First-principles data

compound, space group, method, average volume per atom [Å³/atom], expt.
FeB-type MnB, Pnma, DFT (PBEsol), 8, "volume = 8.59 Å³/atom (300 K, diffraction)"